Computed values

1. VMgO<sub>2</sub> [I4<sub>1</sub>/amd]: r²SCAN+U largest atomic magnetic moment 2.19 μ_B, volume magnetization μ<sub>0M</sub> 0.00 T, E(lowest non-FM order) − E(FM) -228 meV per magnetic atom
2. AlLiCs<sub>2</sub>AsP [C2/m]: DFT-HSE06 calculated lowest direct bandgap 2.34 eV, calculated E<sub>g</sub> (with SOC) 2.18 eV
3. Ni<sub>3</sub>Mn<sub>2</sub>La(001) surface [Cmmm]: DFT-r2SCAN surface energy σ 1.65 J/m²
4. Mg2V2O7 [P-1]: DFT-r2SCAN mean atomic volume 12.1 Å³ per atom [experiment: volume 12.13 Å³/atom (diffraction)]
5. half-Heusler BiNiZr: DFT-r2SCAN shear modulus 44 GPa, Young's modulus E 116 GPa
6. In<sub>31</sub>Rb(201) surface [I4/mmm]: DFT-PBEsol work function Φ 3.55 eV
7. Pt<sub>2</sub>SrO<sub>5</sub> [P4<sub>2</sub>/mnm]: DFT-r2SCAN shear modulus 69 GPa, Young's modulus E 180 GPa
8. GaPt<sub>6</sub>Dy<sub>2</sub>(001) surface [C2/m]: RPBE E<sub>ads</sub>(H) from RPBE -0.13 eV, CH<sub>3</sub> adsorption energy using the revised PBE functional of Hammer, Hansen and Nørskov 1.38 eV, RPBE ΔΔE_ads (H − CH<sub>3</sub>) -1.51 eV
9. AlCo<sub>5</sub>Th<sub>4</sub>Si<sub>14</sub> [I4]: DFT-r2SCAN formation enthalpy -0.49 eV atom⁻¹
10. Sn<sub>2</sub>YRbO<sub>6</sub> [P2<sub>1</sub>/c]: r²SCAN+rVV10 formation enthalpy -2.39 eV atom⁻¹
11. OsW<sub>3</sub>Zr<sub>2</sub> [R-3m]: DFT-r2SCAN net magnetic moment μ 0.00 μ_B/atom
12. SnCa<sub>6</sub>O<sub>8</sub> [Fm-3m]: DD-r²SCANH with spin-orbit coupling calculated band gap E<sub>g</sub> 6.39 eV
13. ZnAgTh(11-24) surface [P6<sub>3</sub>/mmc]: DFT-r2SCAN surface energy σ 1.19 J/m²
14. Zr<sub>6</sub>CO<sub>2</sub>(11-21) surface [P-31m]: DFT-r2SCAN surface energy σ 1.66 J/m²
15. TiLi<sub>4</sub>O<sub>4</sub>(110) surface [Cmcm]: r²SCAN+rVV10 surface energy σ 0.68 J/m²
16. MnReO5 [I-4]: DFT-r2SCAN shear modulus 20 GPa, Young's modulus E 45 GPa